TeO2 (Ima2) by HSE06 -> theoretical Eg (direct) 4.12 eV, theoretical Eg^SOC 3.87 eV, D_calc 5.09 g/cm³, energy relative to competing phases 42 meV/atom [experimental value: TeO2 (alpha-TeO2 (paratellurite), P41212): smallest direct gap 3.79 eV (powder, diffuse reflectance spectroscopy); TeO2 (paratellurite, P41212): density 5.9 g/cm³ (single crystal, 293 K); TeO2 (α, P41212): optical gap 3.75 eV]